Simulation summary

[SevenNet-l3i5 (machine-learned potential)] HgZnSeS (R3m): elastic stiffness c44 = 14.40 GPa, VRH Poisson's ratio = 0.353, isotropic aggregate VP = 3.357 km/s, isotropic aggregate VS = 1.602 km/s, Debye temperature derived from elastic moduli = 182.9 K
[PBEsol] Ga2AlBN4 (Pm): length of lattice vector a = 4.271 angstrom, b-axis length = 2.991 angstrom, lattice constant c = 6.024 angstrom
[PBE] In2AlAs2Sb (Imm2), (010) surface plane, thickness t = 4.3 Å: CBM depth below vacuum = 3.48 eV
[MACE-MPA-0 (machine-learned potential)] ZrCuSi2 (P4/nmm), Al substituting for Si (8-fold site), 1 in 16: energy of substitution = 0.58 eV
[PBE+D3(BJ)] Se (P3_121), Bi_Se, +3% biaxial strain in the (0001) plane, 1/27 doping: length of lattice vector a = 4.183 angstrom, lattice constant c = 5.064 angstrom, mean distance between the dopant and its 2 nearest neighbours = 2.751 angstrom, change in cell volume per atom = 0.292 %
[rigid-ion Morse (force field)] SrCa3O4 (R-3m): elastic stiffness c44 = 79.56 GPa
[rVV10] GeBiSbTe4 (R3m) (remark: doubtful): me* = 0.13 m_e
[r2SCAN] ScAlIn2O6 (R3), Y substituting for Al, 1 in 4: energy of substitution = -0.94 eV
[PBEsol] Sc3Al (Pm-3m), (111) surface plane, thickness t = 10.1 Å: WF = 3.79 eV
[MACE-MPA-0 (machine-learned potential)] Ca2AuN (P2_1/m), O_N, 1 out of 8: energy of substitution = -4.38 eV
[PBEsol] hexagonal diamond Si, (11-20) surface plane, 7.7 Å layer with hydrogen surface passivation: calculated band gap = 1.59 eV; vs observed: bulk Si (4-layer polytype, P63/mmc): band gap 1.2 eV (optical transmission)
[SevenNet-0 (machine-learned potential)] AuAlTe2 (R3m): bulk modulus B = 45 GPa
[PBE+D3(BJ)] ordered ZrSnS2.5Se1.5 (Pm), nanosheet, layer count 1: cleaving energy = 0.38 J/m²
[SevenNet-l3i5 (machine-learned potential)] PdNiSi2 (Pmm2) (remark: doubtful: it relaxed to a cell whose proportions differ from the given one's by over 8%): arithmetic mean of the Voigt and Reuss shear moduli = 37.52 GPa, Young's modulus (Voigt–Reuss–Hill average) = 105.2 GPa, VRH Poisson's ratio = 0.402, isotropic aggregate VP = 5.675 km/s, isotropic aggregate VS = 2.296 km/s, Debye temperature derived from elastic moduli = 330.0 K
[PBEsol] rock-salt MgSe (Fm-3m), (001) surface, 8.2 Å film: CBM depth below vacuum = 3.54 eV
[PW91] ordered MgSn0.5Ge0.5O3 (R3): calculated widest band gap in the vicinity of the Fermi level = 2.525 eV, calculated occupied-unoccupied gap = 2.525 eV